Computed values

[PBE0] ordered Cs1.5KLi0.5Sb [R-3m, No. 166]: calculated direct gap E_g,dir = 2.361 eV
[HSE12+SOC] rock-salt InN, +6.75% [110]/[001] shear strain: calculated direct gap E_g,dir = 2.034 eV, ΔE vs. the undeformed cell = 25.22 meV atom⁻¹, shear component of the stress tensor = 9.675 GPa; vs measured: unstrained InN (P63mc): band gap = 0.7 eV (300 K, direct)
[evGW0@r2SCAN] Al2NP [Pmn21, No. 31], (001)-plane biaxial strain: +3%, cell clamped out of plane: calculated direct gap E_g,dir = 1.451 eV
[vdW-DF3-opt1] Ag3PS4 [Pmn21, No. 31], +0.5% (001) biaxial strain: calculated direct gap E_g,dir = 0.928 eV; vs measured: unstrained Ag3PS4 (Pmn21): optical gap = 2.43 eV (at room temperature, by diffuse reflectance)
[GW (G0W0 from r2SCAN)] h-BN [P63/mmc], +1.2% shear strain between [11-20] and [0001]: calculated direct gap E_g,dir = 6.552 eV; vs measured: BN (hexagonal (h-BN), P63/mmc): smallest direct gap = 6.45 eV (film, doped, 300 K, photocurrent excitation spectroscopy)
[DFT-HSE06] Ca2V2O7 [P-1, No. 2]: calculated direct gap E_g,dir = 4.563 eV; vs measured: band gap = 2.67 eV (powder, UV-visible absorption edge)
[HSE12] β-Bi2Ti4O11: calculated direct gap E_g,dir = 4.466 eV
[DFT-PBEsol] Ba2CaV2O8 [R-3m, No. 166], constrained to the Ba2SrV2O8 lattice: calculated direct gap E_g,dir = 3.869 eV
[MS2] vacancy-ordered double perovskite Cs2PbCl6: calculated direct gap E_g,dir = 2.080 eV
[HSE06+D3(BJ)] Hf2TiS3Se3 [P3m1, No. 156]: calculated direct gap E_g,dir = 1.131 eV
[mTASK] Zr3SSe5 [P3m1, No. 156]: calculated direct gap E_g,dir = 1.783 eV
[GW (G0W0 from HSE06)] CsHBrI [Pm]: calculated direct gap E_g,dir = 6.458 eV